PBEsol run on MgInSe2I in P2/m, no. 10 finished: volume = 28.4 Å3/atom
EAM (force field) run on FeCoPt2 in Cmmm finished: volume = 12.8 Å3/atom
MEAM (force field) run on MnCo in Pm-3m, no. 221, (111) in-plane biaxial strain of +3% finished: volume = 11.8 Å3/atom
PBE run on simple cubic bismuth, P21/m starting geometry finished: volume = 35.2 Å3/atom [experimental value: Bi (R-3m): volume = 35.38 Å³/atom (diffraction)]
PBE run on Fe2PtNi9 in P4/mmm, no. 123 finished: volume = 11.5 Å3/atom
PET-OMat-S (machine-learned potential) run on Au3Ag2Cu7 in P-4m2, no. 115 finished: volume = 14.4 Å3/atom
PBE run on Ca2TiNbO6 in P4/mmm, no. 123 finished: volume = 12.4 Å3/atom
r2SCAN+rVV10 run on Sn3ZrSe6Te2 in Pm finished: volume = 28.1 Å3/atom
PBE run on SrScCu10 in P6/mmm, no. 191, under 16 GPa finished: volume = 13.4 Å3/atom
PBE run on tricopper silicide in Fm-3m, no. 225 finished: volume = 12.3 Å3/atom
PBE+D3(BJ) run on PbGa4Te7 in P-3m1, -3% biaxial strain in the (0001) plane finished: volume = 26.4 Å3/atom
PBE run on Cu2NbSbO6 in R-3, no. 148 finished: volume = 11.3 Å3/atom
PBEsol run on SnHfSi2O8 in Pm, no. 6, Pm atomic arrangement with 22% mixed pairs finished: volume = 10.0 Å3/atom
SevenNet-0 (machine-learned potential) run on lutetium tantalate in P-4m2, no. 115 finished: volume = 11.2 Å3/atom [experimental value: LuTaO4 (P2/c): volume = 11.92 Å³/atom (diffraction)]
r2SCAN run on Mo2CuNiAl8 in P4/mmm, no. 123, (100) in-plane biaxial strain of -3.6% finished: volume = 16.7 Å3/atom
PBE+SOC run on alpha-tin in Fd-3m, no. 227 finished: volume = 37.4 Å3/atom [experimental value: volume = 34.19 Å³/atom (diffraction)]
PBEsol run on InGaNSb in P3m1, no. 156, (0001) in-plane biaxial strain of +2% finished: volume = 22.0 Å3/atom
r2SCAN run on D022 titanium trialuminide finished: volume = 15.6 Å3/atom
PET-OMAD-S (machine-learned potential) run on Au5Ag2 in R-3m, no. 166, (0001) in-plane biaxial strain of -0.75% finished: volume = 16.7 Å3/atom
r2SCAN+D3(BJ) run on 2H-niobium ditelluride finished: volume = 27.2 Å3/atom [experimental value: NbTe2 (C2/m): volume = 26.20 Å³/atom (diffraction)]
PBE run on CdPbAs2 in P-4m2, at 2 GPa finished: volume = 29.9 Å3/atom
PET-MAD-S 1.6 (machine-learned potential) run on Ag3Bi2AsSe6 in P-3m1, no. 164 finished: volume = 23.7 Å3/atom
MACE-MPA-0 (machine-learned potential) run on ZrTi3Si3Ge in Pm, no. 6, (001) in-plane biaxial strain of +2.4% finished: volume = 16.2 Å3/atom
PW91 run on wurtzite MgO in P63mc, at 3 GPa finished: volume = 11.1 Å3/atom [experimental value: MgO (Fm-3m) at ambient pressure: volume = 9.34 Å³/atom (diffraction)]
revTPSS run on alpha-Ti in P63/mmc, +0.8% biaxial strain in the (0001) plane finished: volume = 17.1 Å3/atom [experimental value: unstrained Ti (P63/mmc): volume = 17.66 Å³/atom (diffraction)]
CHGNet 0.3.0 (machine-learned potential) run on CoNiSi4 in R-3m, no. 166, (0001) in-plane biaxial strain of +2% finished: volume = 13.2 Å3/atom
r2SCAN run on In4SbP3 in P-43m, no. 215, (001) in-plane biaxial strain of +4.5% finished: volume = 29.0 Å3/atom
SevenNet-0 (machine-learned potential) run on ScAl2BN4 in Pm, no. 6 finished: volume = 10.3 Å3/atom
PBE run on MgLiSn in F-43m, no. 216 finished: volume = 22.1 Å3/atom
PBE+U run on FeB2SnO6 in P-1, no. 2 finished: volume = 10.2 Å3/atom
EAM (force field) run on NiCu3 in Cmmm, no. 65 finished: volume = 11.7 Å3/atom
PBEsol run on HfTiSi2 in P2_1/m, no. 11 finished: volume = 15.7 Å3/atom